Computed values

Crystal & Space group & System & experiment & Method & Remark & Volume [Å³ per atom] \\
\hline
orthorhombic Ti$_2$SrCaO$_6$ & Pmm2 & uniaxial [100] strain of +0.75% & - & PBE+U & - & 12 \\
monoclinic CoCuLi$_4$O$_4$ & P2/m & +1% isotropic strain within the (001) plane & - & DFT (PBE) & - & 10 \\
tetragonal Ni$_3$Pd$_3$CoMn & P$\bar{4}$m2 & -1.5% isotropic strain within the (100) plane & - & DFT (PBEsol) & - & 12 \\
NiIn2 & P-3m1 & - & - & DFT (PBEsol) & - & 19 \\
TaIrAl2 & I-4m2 & - & - & MACE-MPA-0 (machine-learned potential) & - & 15 \\
Cs6Cl5Br & Cmmm & - & - & PET-OMAD-S (machine-learned potential) & - & 34 \\
B32 CdLi & - & - & - & DFT-LDA & - & 17 \\
β-Si3N4 & P63/m & - & volume 10.39 Å³/atom (150 K, diffraction) & PET-OMat-S+D3(BJ) (machine-learned potential) & - & 10 \\
trigonal Ga$_2$O$_3$ & P$\bar{3}$m1 & - & Ga2O3 (C2/m): volume 10.44 Å³/atom (273 K, diffraction) & DFT (PBE) & doubtful: it relaxed to a cell whose proportions differ from the given one's by over 8% & 12 \\
trigonal ZrCaO$_3$ & P3m1 & +1% isotropic strain within the (0001) plane & unstrained ZrCaO3 (Pm-3m): volume 12.99 Å³/atom (diffraction) & DFT-LDA & - & 12 \\
tetragonal RhCaO$_2$S & P4/mmm & - & - & MACE-MPA-0 (machine-learned potential) & - & 16 \\
tetragonal Sn$_2$CaPbO$_6$ & P4/mmm & - & - & DFT (PBEsol) & - & 13 \\
trigonal Pb$_3$CGe$_2$ & P3m1 & - & - & DFT-LDA & - & 25 \\
scheelite HfGeO$_4$ & - & uniaxial [110] strain of +1.5% & unstrained HfGeO4 (I41/a): volume 10.34 Å³/atom (diffraction) & SevenNet-0 (machine-learned potential) & - & 11 \\
rhombohedral BiSbSe$_3$ & R3m & - & - & r²SCAN+D4 & - & 28 \\
hexagonal Y$_2$SSe$_2$ & P$\bar{6}$m2 & -1% isotropic strain within the (0001) plane & - & DFT (PBEsol) & - & 28 \\
SnTiSi2O8 & Cmmm & - & - & MACE-MPA-0 (machine-learned potential) & - & 10 \\
trigonal TiSiC$_2$ & P3m1 & +1.6% isotropic strain within the (0001) plane & - & DFT (PBEsol) & - & 12 \\
monoclinic SnAgAl$_3$ & Cm & - & - & rSCAN & - & 19 \\
half-Heusler ZnLiP & - & uniaxial [001] strain of +1% & unstrained ZnLiP (F-43m): volume 16.08 Å³/atom (diffraction) & DFT (PBE) & - & 16 \\
NaSbN2 & R-3m & - & - & PET-OMat-S (machine-learned potential) & - & 13 \\
monoclinic BiSb$_3$Te$_6$ & Cm & +1% isotropic strain within the (001) plane & - & PBE+D3(BJ) & - & 32 \\
In3AlSb4 & Pmm2 & - & - & r²SCAN+D3(BJ) & - & 33 \\
LaScO3 & P3m1 & - & LaScO3 (Pnma): volume 13.31 Å³/atom (diffraction) & SevenNet-l3i5 (machine-learned potential) & - & 14 \\